Calculated properties

EuMg2Bi2 in P-3m1
functional: r2SCAN+rVV10
net magnetic moment: 0.00 μB per atom
observed: saturation moment per atom = 1.36 μB (trigonal CaAl2Si2-type, single crystal, 2 K, SQUID magnetometry)

CsFeNiSb2 in Pmma
functional: DFT (r2SCAN)
net magnetic moment: 0.00 μB per atom

Sc2NiSi2 in Immm
functional: DFT (r2SCAN)
density: 4.22 g/cm³
energy above competing phases: 75 meV/atom
cohesive energy: 5.23 eV/atom
states at Fermi level: 0.61 per eV per atom

Ag3PO4 in Cmc21
functional: DFT-LDA
net magnetic moment: 0.00 μB per atom

KDP in Fdd2
functional: DFT (PBE)
density: 2.19 g/cm³
energy above competing phases: -18 meV/atom
cohesive energy: 4.51 eV/atom
observed: KH2PO4 (I-42d): density = 2.338 g/cm³ (298 K)

Pb2Fe5O9 in P-3m1
functional: DFT (r2SCAN)
net magnetic moment: 0.00 μB per atom

Zr2Ti3SiSb3 in P6_3/mcm
functional: r2SCAN+rVV10
formation energy: -0.70 eV per atom

CoHf(BO3)2 in R-3
functional: DFT (PBE)
net magnetic moment: 0.00 μB per atom

Ta3OsB3 in Cmcm
functional: DFT (PBE)
calculated band gap: 0.00 eV

BiCu2I5 in I4/m
functional: r2SCAN+rVV10
volume: 34.0 Å³ per atom

NaMnO2 in Pmmn
functional: r2SCAN+U
swelling with the Na, against the emptied crystal: 35.7 %
mean voltage for removing all the Na: 3.28 V
mean binding energy of the Na: 3.28 eV per atom
energy above rivals with all the Na removed: 193 meV per atom
mean voltage of taking out all its Na: 3.28 V

thorium tritelluride in P2_1/m
functional: r2SCAN+rVV10
calculated least direct gap: 0.78 eV

Li5AsS4Br2 in Amm2
functional: hybrid DFT (HSE06)
volume: 20.5 Å³ per atom

europium orthotantalate in I4_1/amd
functional: DFT (r2SCAN)
formation energy: -3.11 eV per atom

BaCrAs2 in Imm2
functional: DFT (PBE)
net magnetic moment: 0.00 μB per atom

Cs2Tl5Br7 in R-3m
functional: hybrid DFT (HSE06)
calculated band gap: 3.64 eV